{"formula": "Lu3Sc5Te", "sg": "P-62m", "xc": "r²SCAN", "formation energy from the elements [eV atom⁻¹]": -0.33}
{"formula": "Sc2In2GaN5", "sg": "R3m", "xc": "r²SCAN", "remark": "doubtful: it includes the strain energy of another functional's geometry", "formation energy from the elements [eV atom⁻¹]": -0.85}
{"formula": "CaMg4Hf", "sg": "P-6m2", "xc": "PBE", "formation energy from the elements [eV atom⁻¹]": 0.13}
{"formula": "Sc2CaZrO6", "sg": "R3", "xc": "PBE", "formation energy from the elements [eV atom⁻¹]": -3.41}
{"formula": "PbAs2Nb2O9", "sg": "I4/mmm", "xc": "MACE-MPA-0+D3(BJ) (machine-learned potential)", "formation energy from the elements [eV atom⁻¹]": -1.92}
{"formula": "Sr2ZrTiO6", "sg": "Pmna", "xc": "optB86b-vdW", "remark": "doubtful: it includes the strain energy of another functional's geometry", "formation energy from the elements [eV atom⁻¹]": -3.47}
{"formula": "Ni4GeSi3", "sg": "Pm", "xc": "PBEsol", "formation energy from the elements [eV atom⁻¹]": -0.53}
{"formula": "CoNi3Si4", "sg": "R3", "xc": "MS2", "remark": "doubtful: it includes the strain energy of another functional's geometry", "formation energy from the elements [eV atom⁻¹]": -0.35}
{"formula": "Sr2CuSbO6", "sg": "Fm-3m", "xc": "PBEsol", "formation energy from the elements [eV atom⁻¹]": -1.91}
{"formula": "GeBi4Te7", "sg": "P-3m1", "measured": "formation enthalpy = -0.165 eV/atom (quantitative DTA)", "xc": "LDA", "formation energy from the elements [eV atom⁻¹]": -0.19}
{"formula": "Mg3S2Se", "sg": "P31m", "xc": "PBEsol", "formation energy from the elements [eV atom⁻¹]": -1.35}
{"formula": "Hf2ZrTiS8", "sg": "I-4", "xc": "r²SCAN", "remark": "doubtful: it includes the strain energy of another functional's geometry", "formation energy from the elements [eV atom⁻¹]": -1.48}
{"formula": "Ge3Si3N8", "sg": "Pm", "xc": "PBE", "remark": "doubtful: it includes the strain energy of another functional's geometry", "formation energy from the elements [eV atom⁻¹]": -0.53}
{"formula": "LiPt", "sg": "Pm-3m", "xc": "r²SCAN", "remark": "doubtful: it includes the strain energy of another functional's geometry", "formation energy from the elements [eV atom⁻¹]": -0.49}
{"formula": "rock-salt lanthanum nitride", "sg": "Fm-3m", "measured": "formation enthalpy = -303 kJ/mol (298 K)", "xc": "PBE", "formation energy from the elements [eV atom⁻¹]": -1.32}
{"formula": "Pt3Se4Te2", "sg": "P-3m1", "xc": "PBE+D3(BJ)", "formation energy from the elements [eV atom⁻¹]": -0.36}
{"formula": "SnHfS2Te2", "sg": "Pm", "xc": "LDA", "formation energy from the elements [eV atom⁻¹]": -0.74}
{"formula": "W3Zr4MoSi8", "sg": "Pm", "xc": "PBEsol", "formation energy from the elements [eV atom⁻¹]": -0.49}
{"formula": "Cs2ZrPAs", "sg": "Immm", "xc": "PBE", "formation energy from the elements [eV atom⁻¹]": -0.27}
{"formula": "In5GaP5Sb", "sg": "P3m1", "xc": "PBEsol", "formation energy from the elements [eV atom⁻¹]": -0.16}
{"formula": "PbGe2SiTe5", "sg": "Cm", "xc": "MACE-MPA-0 (machine-learned potential)", "formation energy from the elements [eV atom⁻¹]": -0.04}
{"formula": "NaCrSi3O8", "sg": "Pc", "xc": "PBE+U", "formation energy from the elements [eV atom⁻¹]": -2.89}
{"formula": "Li4Mg2SiGeO8", "sg": "Pm", "xc": "r²SCAN", "remark": "doubtful: it includes the strain energy of another functional's geometry", "formation energy from the elements [eV atom⁻¹]": -2.58}
{"formula": "LaTiNO2", "sg": "Pmma", "xc": "PBE", "formation energy from the elements [eV atom⁻¹]": -2.68}
{"formula": "Ag3CoO3", "sg": "P42/mnm", "xc": "PBE+U", "formation energy from the elements [eV atom⁻¹]": -0.56}
{"formula": "Mn3Co3Ni2N2", "sg": "P4mm", "xc": "PET-OMat-S (machine-learned potential)", "formation energy from the elements [eV atom⁻¹]": -0.11}
{"formula": "InGa", "sg": "Pm-3m", "xc": "r²SCAN", "formation energy from the elements [eV atom⁻¹]": 0.12}
{"formula": "Fe3CoPdNi", "sg": "Amm2", "xc": "PET-OMat-S (machine-learned potential)", "formation energy from the elements [eV atom⁻¹]": 0.00}
{"formula": "mackinawite (FeS)", "sg": "P4/nmm", "measured": "FeS (iron-rich pyrrhotite): formation enthalpy = -23.9 kcal/mol, or -0.518 eV/atom (298 K)", "xc": "LDA", "formation energy from the elements [eV atom⁻¹]": -0.77}
{"formula": "MnCoNi6", "sg": "P4/mmm", "xc": "PBEsol", "formation energy from the elements [eV atom⁻¹]": -0.03}
{"formula": "antimony triselenide", "sg": "C2/m", "measured": "Sb2Se3 (orthorhombic, Pnma): formation enthalpy = -127.6 kJ/mol (298 K)", "xc": "SCAN", "remark": "doubtful: it includes the strain energy of another functional's geometry", "formation energy from the elements [eV atom⁻¹]": -0.19}
{"formula": "VMo3Se8", "sg": "Imm2", "xc": "LAK", "remark": "doubtful: it includes the strain energy of another functional's geometry", "formation energy from the elements [eV atom⁻¹]": -0.64}